compound; space group; theory; volume [Å³ per atom]; expt.
K2Te2Se; Immm, #71; r2SCAN+rVV10; 33.5; -
CaSnS2; P4/nmm, #129; r2SCAN+rVV10; 23.7; -
YbAu2; I4/mmm; r2SCAN; 20.8; volume = 19.53 Å³/atom (diffraction)
LuScIr; Pnma, #62; r2SCAN; 21.0; -